Calculated properties

With r²SCAN+rVV10, we obtain for rutile MnF2 (space group P42/mnm) an energy of formation of -2.91 eV per atom. As measured, it has a formation enthalpy of -803 kJ/mol (298 K).

Calculations on Co2VGa (space group Fm-3m) with r²SCAN+rVV10 yield an energy of formation of -0.33 eV per atom. As measured, it has a formation enthalpy of -113 kJ/mol (at 298 K, by direct synthesis calorimetry).

Calculations on AlB2-type tantalum diboride with DFT-HSE06 yield an energy of formation of -0.72 eV per atom. In the lab, TaB2 (P6/mmm) shows a formation enthalpy of -52 kcal/mol (hexagonal).

With HSEsol, we obtain for C14 HfAl₂ (space group P6₃/mmc) an energy of formation of -0.51 eV per atom.

Calculations on perovskite rubidium manganese fluoride with PBE+U yield an energy of formation of -3.05 eV per atom.

Calculations on chalcopyrite copper indium telluride with DFT-PBE yield an energy of formation of -0.27 eV per atom. In the lab, CuInTe2 (I-42d) shows a formation enthalpy of -107.1 kJ/mol.

Calculations on D88 Zr₅Si₃ with BLYP yield an energy of formation of -0.66 eV per atom. Experimentally, Zr5Si3 (P63/mcm) has a formation enthalpy of -576.1 kJ/mol (hexagonal).

With BEEF-vdW, we obtain for cubic thallic oxide an energy of formation of -0.63 eV per atom. Measurements on it find a formation enthalpy of -93.3 kcal/mol (298 K).

Calculations on BiMnO₃ (bismuth manganite) (space group C2/c) with r²SCAN, corrected for spin-orbit coupling yield an energy of formation of -1.58 eV per atom.

Calculations on A15 Mo₃Ga with B3LYP yield an energy of formation of -0.12 eV per atom. When it is measured, the formation enthalpy is -66.4 kJ/mol, or -0.172 eV/atom (powder, high-temperature direct synthesis calorimetry).

Calculations on La4FeSb2Se10 (space group Pbcm) with DFT-r2SCAN yield an energy of formation of -1.50 eV per atom.

With MS2, we obtain for YbCl₂ (ytterbium(II) chloride) (space group Pbca) an energy of formation of -2.35 eV per atom. Measurements on it find a formation enthalpy of -800 kJ/mol (298 K).

Calculations on Sr₃Cu₂Sc₂O₅S₂ (space group I4/mmm) with DFT-PBEsol yield an energy of formation of -2.48 eV per atom.

Calculations on VAu₂ (space group Cmcm) with r²SCAN+rVV10 yield an energy of formation of -0.16 eV per atom.

With DFT (LDA), we obtain for Rb₄Ge(P₂S₆)₂ (space group C2/c) an energy of formation of -0.70 eV per atom.

With PBE0, we obtain for cubic zirconium nitride an energy of formation of -1.83 eV per atom. As measured, it has a formation enthalpy of -87 kcal/mol, or -1.89 eV/atom (298 K).

With SCAN, we obtain for wurtzite copper hydride an energy of formation of 0.11 eV per atom. In experiments on CuH (P63mc), the formation enthalpy is 0.111 eV/atom (298 K).

Calculations on Ba₂ZnV₂O₈ (space group P2₁/c) with r²SCAN+rVV10 yield an energy of formation of -2.88 eV per atom.

Calculations on PrB₆ (praseodymium hexaboride) (space group Pm3̄m) with revTPSS yield an energy of formation of -0.52 eV per atom.

Calculations on ZrSi2 (space group Cmcm) with optB88-vdW yield an energy of formation of -0.59 eV per atom. Measurements on it find a formation enthalpy of -159.4 kJ/mol (orthorhombic, 298 K).

With BLYP, we obtain for Mo₂S₃ (molybdenum sesquisulfide) (space group P2₁/m) an energy of formation of -0.65 eV per atom. When it is measured, the formation enthalpy is -387 kJ/mol (298 K).

With HSE06+D3, we obtain for half-Heusler ZrCoSb (space group F-43m) an energy of formation of -0.78 eV per atom.

With rev-vdW-DF2, we obtain for willemite-type zinc germanate an energy of formation of -1.66 eV per atom.

Calculations on SnGeS₃ (space group P2₁/c) with optB86b-vdW yield an energy of formation of -0.43 eV per atom.

With vdW-DF3-opt2, we obtain for tetragonal titanium beryllide an energy of formation of -0.15 eV per atom.

With optB88-vdW, we obtain for Zn₃As₂ (zinc arsenide) (space group P4₂/nmc) an energy of formation of -0.15 eV per atom. When it is measured, the formation enthalpy is -136 kJ/mol.

Calculations on CuP₂ (copper diphosphide) (space group P2₁/c) with PBE+D3 yield an energy of formation of -0.14 eV per atom. As measured, it has a formation enthalpy of -121 kJ/mol (298 K).

Calculations on FeB-type manganese monoboride with r²SCAN0 yield an energy of formation of -0.02 eV per atom. In experiments on it, the formation enthalpy is -75.31 kJ/mol (298 K).

Calculations on delafossite CoPdO2 (space group R-3m) with r²SCANh yield an energy of formation of -1.12 eV per atom.

With B3LYP, we obtain for Na3Si17 (space group Fd-3m) an energy of formation of 0.07 eV per atom.

With RPA, we obtain for zinc-blende beryllium sulfide (space group F4̄3m) (with r2SCAN cell and atomic positions) an energy of formation of -1.33 eV per atom. As measured, BeS (F-43m) has a formation enthalpy of -56.1 kcal/mol (298 K).

With r²SCAN+D3, we obtain for Ba5(BO3)3F (space group Pnma) an energy of formation of -3.18 eV per atom.